First-principles data

We ran DFT (PBEsol) on Na2CdPb(110) (space group #216) (10.6 Å thin film) and found that its work function φ is 3.1 eV.
We ran PW91 on TaNbN(11-20) (space group #156) (7.7 Å thin film) and found that its work function φ is 3.1 eV.
We ran DFT (PBE) on a film, in (110) orientation, of triiron aluminide (Fe3Al) (around 8 angstroms thick, outermost iron swapped out for lithium) and found that its work function φ is 3.4 eV.
When Bi substituting for Nb in a sheet of NbSSe (25% Bi) is calculated with PW91 (remark: doubtful), the work function φ is 5.7 eV.
When the (110) surface of B20 NiSi (space group P213) (9.6 Å film) is calculated with AM05, the work function φ is 4.6 eV. In the lab, NiSi (Pnma) shows a work function of 4.82 eV.
When an atomically thin sheet of vanadium(IV) selenide (VSe2) (space group #164) (1 monolayer) is calculated with DFT (PBE), the work function φ is 4.9 eV. Experiment gives VSe2 (P-3m1) a work function of 5 eV (film, 1 layer, 300 K, synchrotron photoemission).
When the (100) surface of PdAu3 (space group I4/mmm) (4.1 Å film) is calculated with WC, the work function φ is 5.4 eV.
We ran DFT-LDA on a sheet of TaSe2 (space group P63/mmc) (3 layers) and found that its work function φ is 5.5 eV. Measurements on TaSe2 (P63/mmc) find a work function of 5.5 eV (film, 4 layers, in-situ ultraviolet photoemission).